Calculations on the (10-10) surface of α-Zr [P63/mmc] (13.8 Å film) with RPBE yield a density of states within about 0.2 eV of the Fermi level of 1.270 states/eV per atom.
With DFT (PBEsol), we obtain for a (11-20)-oriented rhombohedral Pb2SSe surface [R-3m] (6.5 Å thick film) a work function of 4.25 eV.
Calculations on the (001) surface of PbSeO3 [P21/m] (19.2 Å film) with r2SCAN meta-GGA yield an electron affinity of 2.08 eV.
With r2SCAN meta-GGA, we obtain for the Sb_Ge defect (site 3 of 3) in monoclinic SnSi4C2Ge3 [Cm] (on 1 of 9 sublattice sites) a density of states within about 0.4 eV of the Fermi level of 0.084 states/eV per atom.
Calculations on Pb substituting for Al in AlB2P3 [P3m1] (1 in 4) with PBE0 (remark: doubtful: the step to a band edge, which was taken from another method's bands, may not hold here) yield a computed gap between filled and empty levels of 0.000 eV.
With SevenNet-0 (machine-learned potential), we obtain for cubic CoFeVSi [F-43m] a volume of 11.3 Å³ per atom.
With HSE06@PBE, we obtain for trigonal Ge5Si3 [P3m1] a computed widest gap near the Fermi level of 0.901 eV and a computed gap between filled and empty levels of 0.901 eV.
Calculations on an isolated sheet of hexagonal NbSe2 [P63/mmc] (thickness of 2 layers) with DFT-LDA yield a work function of 5.83 eV. In the lab, NbSe2 (P63/mmc) shows a work function of 5.9 eV.
Calculations on a (11-20)-oriented rhombohedral Al4C3 surface [R-3m] (6.7 Å thick film) with DFT-LDA yield an ionization potential of 4.91 eV.
Calculations on hexagonal Al5W [P6322] with DFT-LDA yield a density of states within about 0.4 eV of the Fermi level of 0.196 states/eV per atom.
With PBE+D3(BJ), we obtain for I substituting for Te in ZrTe2 [P-3m1] (under +1% of biaxial strain in the (0001) plane, 25% I) a lattice constant a of 3.904 Å, a lattice constant c of 6.682 Å, a mean distance from the doped site to its 3 nearest neighbours of 2.966 Å and a change in volume per atom of 2.524 %.
With r²SCAN+D4, we obtain for a slab model of the (11-20) surface of B2NP (~7 Å thick, indexed on the ordered crystal's axes, outermost P replaced by Sb) an electron affinity of 3.92 eV.